Compound	Symmetry	System	expt.	Method	Remark	Result
tetragonal SiS2	I-42d	+1.2% shear strain between [110] and [001]	-	PBEsol+D3(BJ)	-	computed smallest direct gap 2.576 eV
UCoP2	P4/nmm	-	-	rMS-RPBEl	-	density of states within about 0.2 eV of the Fermi level 1.312 states/eV per atom; spin polarisation near the Fermi level 66.09 %; largest spin moment on one atom 1.475 μB
CuNiPdPt	F-43m	-	-	PET-OMat-S (machine-learned potential)	-	volume 13 Å³ per atom
C28H18N2O2	P2_1/c	at 6 GPa	C28H18N2O2 (P21/c): optical gap = 1.7 eV (film, UV-vis absorption edge)	MN15	-	computed band gap 2.0 eV
CrNi5P	P4/mmm	-	-	DFT-PBEsol	-	density 8.026 g/cm³; mean distance to the nearest neighbour 2.295 Å; lattice constant a 3.560 Å; lattice constant c 6.147 Å; mean distance from the Ni site to its first shell of neighbours 2.389 Å
Au2BiInNi	P3m1	on the lattice of PdAu2InBi	-	DFT-r2SCAN	-	density of states within about 0.2 eV of the Fermi level 0.543 states/eV per atom
C2H5O3Re	P2_1/c	-	volume = 11.16 Å³/atom (150 K, diffraction)	PET-OMat-S+D3(BJ) (machine-learned potential)	-	volume 11 Å³ per atom
FeGaPt2	I4/mmm	-	-	PET-OMat-S (machine-learned potential)	-	bulk modulus 154 GPa
ordered Sn0.8Ge0.2Te	R-3m	-	-	DFT-PBEsol	-	shear modulus (Hill average) 31.93 GPa; Young's modulus (Hill average) 78.59 GPa; elastic constant C11 88.87 GPa; elastic constant C12 18.65 GPa; elastic constant C13 37.36 GPa; elastic constant C33 72.93 GPa
H3Se2	P1	at 3 GPa	-	TASK	-	mean electron effective mass 0.37 electron masses
Pd3TeSSe4	P3m1	+0.5% biaxial strain in the (0001) plane	-	DFT (LDA)	-	density of states within about 0.2 eV of the Fermi level 0.444 states/eV per atom
Pt3Se6Te2V	P3m1	-1% uniaxial strain along [11-20]	-	SCAN+rVV10	-	net magnetic moment 0.1 μB per atom
CaRuO4	I41/amd	-3% biaxial strain in the (001) plane, other dimensions held	-	DFT-r2SCAN	-	net magnetic moment 0.0 μB per atom
AgAu3	I4/mmm	-	-	r2SCAN+SOC	-	density of states within about 0.2 eV of the Fermi level 0.268 states/eV per atom; mean Fermi velocity 12.21 10⁵ m/s
ordered TiIn0.8Ga0.2	P4/mmm	-	-	DFT-r2SCAN	-	density of states within about 0.2 eV of the Fermi level 0.721 states/eV per atom
ordered SnW0.5Mo0.5Te4	P3m1	-	-	DFT-HSE06	-	computed band gap 0.0 eV
Cu2AuGaSe4	I-42m	+2% biaxial strain in the (100) plane, other dimensions held	-	vdW-DF2	doubtful: the average over energy may be far from the value at the Fermi level itself, and can even change the other way	density of states within about 0.2 eV of the Fermi level 0.654 states/eV per atom
AgTe2Y	C2/m	-	-	DFT-r2SCAN	-	mean distance from the Te site to its 5 nearest neighbours 2.994 Å
LaN2OTa	Fmmm	-0.75% biaxial strain in the (001) plane	-	DFT-HSE06	doubtful	mean electron effective mass 0.37 electron masses
BiSb3S3Te3	Imm2	at 2 GPa	-	DFT-r2SCAN	-	longest distance from Te to its first shell of neighbours 3.428 Å; change in volume -4.105 %
ordered Ba0.5Ca0.5TiO3	Cm	on the lattice of BaSrTi2O6	-	HSEsol	-	computed smallest direct gap 3.861 eV
chlorine	Cmce	-	-	evGW0@r2SCAN	-	computed smallest direct gap 5.890 eV
rubidium azide	R-3m	-	-	MACE-MPA-0 (machine-learned potential)	-	elastic constant C11 23.20 GPa; elastic constant C12 17.91 GPa; elastic constant C13 20.19 GPa; elastic constant C33 40.88 GPa; elastic constant C44 0.81 GPa
NiPd5Si3	I-4m2	-1.5% uniaxial strain along [100]	-	HSEsol	-	computed band gap 0.0 eV
AgBa2F2LiTe2	P-4m2	+2.25% shear strain between [001] and [100]	-	DFT-PBEsol	-	computed band gap 2.0 eV
C2Si3	Imma	at 1.5 GPa	-	OFR2	doubtful	density of states within about 0.2 eV of the Fermi level 0.184 states/eV per atom
Co7Rh5	P3m1	-	-	MACE-MPA-0 (machine-learned potential)	-	volume 13 Å³ per atom
Au4Cu3Pt	Pmmm	-	-	r2SCAN+SOC	doubtful: it includes the strain energy of another functional's geometry	formation energy 0.0 eV per atom
Mg6BiSbN	F-43m	+3% biaxial strain in the (001) plane	-	DFT-HSE06	-	computed band gap 0.0 eV
Cr2BiTe6	P-31m	-	-	r2SCAN+rVV10	-	volume 29 Å³ per atom
Mn2Pd2Ni3	C2/m	-	-	LDA+SOC	-	net magnetic moment 1.3 μB per atom
Ir3NiGe4	Pm	-	-	DFT-r2SCAN	-	volume 15 Å³ per atom